DFT results

crystal & space group & lab value & functional & remark & result \\
\hline
AlB2-type HfB2 & P6/mmm & a = 3.142, c = 3.476 Å (hexagonal) & PBEsol & - & a-axis lattice constant 3.128 Å; unit cell dimension c 3.446 Å \\
Ba$_2$ZnSi$_2$O$_7$ & No. 15 & - & PBE & - & optical permittivity ε$_{opt}$ 3.15 \\
orthorhombic La$_4$Ni$_3$O$_{10}$ & No. 64 & a = 5.413, b = 27.96, c = 5.462 Å (diffraction, on the paper's own axes) & HSEsol & - & a-axis lattice constant 5.350 Å; length of lattice vector b 27.574 Å; unit cell dimension c 5.440 Å \\
PtHg$_2$ & No. 123 & volume 21.33 Å³/atom (diffraction) & HSE06+D3 & - & cell volume per atom 21.3 Å³ per atom \\
scheelite-type CaMoO4 & I41/a & shear modulus 39.9 GPa (powellite, single crystal, 298 K, isotropic average), Young's modulus 103 GPa, Poisson's ratio 0.286 (tetragonal, single crystal, 298 K, Hill average of single-crystal constants, adiabatic, ultrasonic pulse), C11 144.7 GPa (tetragonal, single crystal, 298 K), C12 66.4 GPa (single crystal), C13 46.6 GPa (tetragonal, single crystal, 298 K) & r²SCAN+D4 & - & shear modulus of a randomly oriented polycrystal 42.3 GPa; tensile modulus (isotropic) 109 GPa; orientation-averaged Poisson's ratio 0.292; elastic stiffness coefficient c$_{11}$ 157 GPa; elastic stiffness coefficient c$_{12}$ 68.2 GPa; elastic stiffness coefficient c$_{13}$ 51.1 GPa \\
rhombohedral perovskite LaAlO$_3$ & - & volume 11.05 Å³/atom (diffraction) & revPBE+D3 & - & cell volume per atom 10.9 Å³ per atom \\
Fe$_3$Al$_2$Si$_4$ & No. 63 & - & revPBE+D3 & - & heat of formation -0.58 eV/atom \\
ThRh$_3$ & No. 221 & volume 17.82 Å³/atom (diffraction) & MACE-MPA-0 (a learned potential that was trained on PBE), at its own relaxed structure and not DFT's & - & cell volume per atom 17.7 Å³ per atom \\
CeCoIn$_5$ & No. 123 & - & LDA & - & heat of formation -0.30 eV/atom \\
Er & P63/mmc & saturation moment per atom 9.1 μB (low-temperature saturation magnetization) & LAK & 4f moments left out & magnetization M 0.66 μB/atom \\
BaSnS$_2$ & No. 14 & band gap 2.4 eV (monoclinic) & B3LYP & - & computed direct gap E$_g$^dir 2.64 eV \\
Rb$_2$In$_2$(Te$_4$O$_{10}$)(TeO$_3$)$_2$ & No. 2 & - & revPBE & - & heat of formation -1.14 eV/atom \\